Calculated properties

Ga3Ni4Mg (R-3m) was studied in PBEsol, where its energy of formation equals -0.39 eV per atom.

Within r2SCAN, Y2Ga7 (P-3m1) is found to have an energy of formation of -0.49 eV per atom.

Within r2SCAN, YNi2Al5 (Immm) is found to have an energy of formation of -0.61 eV per atom.

Within r2SCAN, AlZnAsS (Pmn21) is found to have an energy of formation of -0.80 eV per atom.

Al2Zn3 (R-3m) was studied in r2SCAN, where its energy of formation equals 0.03 eV per atom.

Within r2SCAN, Hf6N (P-31m) is found to have an energy of formation of -0.61 eV per atom.

Within r2SCAN, Li2Tl (Cmcm) is found to have an energy of formation of -0.28 eV per atom.

Within r²SCAN+rVV10, Cd2AsBr (I-42d) is found to have an energy of formation of -0.44 eV per atom.

Within r2SCAN, Ti3Ge2 (P4/mbm) is found to have an energy of formation of -0.70 eV per atom.

AlLi2F5 (Cmcm) was studied in r2SCAN, where its energy of formation equals -3.52 eV per atom.

Within r2SCAN, Ti3O (P312) is found to have an energy of formation of -1.52 eV per atom.

Within r2SCAN, Ti9ScN9 (P-1) is found to have an energy of formation of -1.90 eV per atom.

Within r2SCAN, HfY4N5 (C2/m) is found to have an energy of formation of -1.98 eV per atom.

Within r2SCAN, ScCuBaTe3 (Cmcm) is found to have an energy of formation of -1.36 eV per atom.

Ti3Sc5N8 (R-3m) was studied in r2SCAN, where its energy of formation equals -2.09 eV per atom.

Sn2Sr3Li2 (Immm) was studied in r2SCAN, where its energy of formation equals -0.42 eV per atom.

AlScCO (P63mc) was studied in HSEsol, where its energy of formation equals -1.91 eV per atom.

L12 Al3Hf (Pm-3m) was studied in r2SCAN, where its energy of formation equals -0.41 eV per atom. Experiment gives Al3Hf (I4/mmm) a formation enthalpy of -148 kJ/mol, or -0.384 eV per atom (give or take 0.021, at 300 K, by direct drop calorimetry).

Within r²SCAN+rVV10, Ga4CdAs4S (R3m) is found to have an energy of formation of -0.50 eV per atom.

Nb2LaRb2O7Cl (P4/mmm) was studied in r2SCAN, where its energy of formation equals -2.95 eV per atom.

Within r2SCAN, Rh4Ir5 (I4/mmm) is found to have an energy of formation of -0.03 eV per atom.

zinc-blende BeTe was studied in r2SCAN, where its energy of formation equals -0.47 eV per atom.

LaRbS2 (R-3m) was studied in r²SCAN+rVV10, where its energy of formation equals -2.19 eV per atom.

V6Ga2N (I4/mmm) was studied in r2SCAN, where its energy of formation equals -0.54 eV per atom.